Simulation summary

compound & space group & system & method & net magnetization [Bohr magnetons per atom] & experiment \\
\hline
orthorhombic NaNiTeO$_{4}$ & Imma, No. 74 & - & PBE+U & 0.00 & - \\
tetragonal Ce-Hg compound Ce$_{3}$Hg & I4/mmm, No. 139 & - & DFT (PBEsol) & 0.29 & - \\
MnRu3 & Cmmm & - & r2SCAN meta-GGA & 1.45 & - \\
tetragonal FeCo$_{2}$CSn & P4/mmm, No. 123 & - & revPBE & 0.51 & - \\
tetragonal strontium zirconium ruthenium oxide Sr$_{2}$ZrRuO$_{6}$ & I4/m, No. 87 & uniaxial ε_[100] = +3.6%, ε$_{⊥}$ = 0 & DFT (PBEsol) & 0.20 & - \\
orthorhombic Mn-Fe-Ni-Co compound MnFe$_{3}$Ni$_{3}$Co & Pmm2, No. 25 & under an applied pressure of 6 GPa & r2SCAN meta-GGA & 1.99 & - \\
goethite (HFeO2) & Pnma & +1.5% uniaxial strain along [100] & PBE0 & 0.00 & - \\
monoclinic vanadium tungsten titanium oxide V$_{2}$WTiO$_{8}$ & Pm, No. 6 & - & revTPSS & 0.26 & - \\
B20 manganese monosilicide & - & - & DFT (PBEsol) & 0.46 & saturation moment per atom 0.2 μB (cubic B20, single crystal, SQUID magnetometry) \\
hexagonal lanthanum vanadium selenide LaVSe$_{4}$ & P$\bar{6}$m2, No. 187 & - & optB88-vdW & 0.33 & - \\
rhombohedral manganese tin oxide Mn$_{3}$SnO & R$\bar{3}$m, No. 166 & fixed Mn$_{3}$SnC cell & DFT-LDA & 0.00 & - \\
HfWTi2O8 & C222 & - & TPSS & 0.14 & - \\
orthorhombic W-Mn compound WMn & Cmmm, No. 65 & under +3.38% shear between [100] and [001] & DFT-LDA & 0.57 & - \\
orthorhombic iron aluminum boride Fe$_{2}$AlB$_{2}$ & Cmmm, No. 65 & - & r2SCAN meta-GGA & 0.60 & saturation moment per atom 0.48 μB (2 K, saturation magnetisation) \\
L12-ordered PtFe$_{3}$ & - & - & LAK & 2.35 & saturation moment per atom 2.2 μB (Cu3Au (L1_2) type, ordered, extrapolated to 0 K, magnetization) \\
tetragonal sodium cerium oxide NaCeO$_{2}$ & I4$_{1}$/amd, No. 141 & - & rSCAN & 0.25 & - \\
rhombohedral Fe-Co-Ni compound Fe$_{2}$CoNi & R$\bar{3}$m, No. 166 & - & DFT-LDA & 1.69 & - \\
tetragonal Fe-Co-Ni compound FeCoNi & I4mm, No. 107 & - & DFT (PBEsol) & 1.64 & Fe0.333Co0.333Ni0.333 (alloy, Fm-3m): saturation moment per atom 1.702 μB (5 K, SQUID magnetometry) \\
cubic barium iron niobate & Fm$\bar{3}$m, No. 225 & - & PBE+U & 0.00 & - \\
MnFePtNi5 & P4/mmm & -1.5% biaxial strain in the (100) plane, other dimensions held & DFT (PBEsol) & 1.20 & - \\
corundum vanadium(III) oxide & R$\bar{3}$c, No. 167 & under an applied pressure of 15 GPa & DFT-LDA & 0.36 & - \\
PtSe4V & P2/m & pressurized to 6 GPa & DFT (PBEsol) & 0.21 & - \\
spinel MgTi$_{2}$O$_{4}$ & - & under biaxial strain of +2% in the (001) plane, other dimensions fixed & DFT (PBEsol) & 0.06 & - \\
hexagonal yttrium nickel boride Y$_{3}$Ni$_{13}$B$_{2}$ & P6/mmm, No. 191 & (0001) in-plane biaxial strain of +1.5% & DFT (PBEsol) & 0.06 & unstrained Y3Ni13B2 (phase not stated): saturation moment per atom 0.0139 μB (5 K, in 5 T, weak ferromagnetism) \\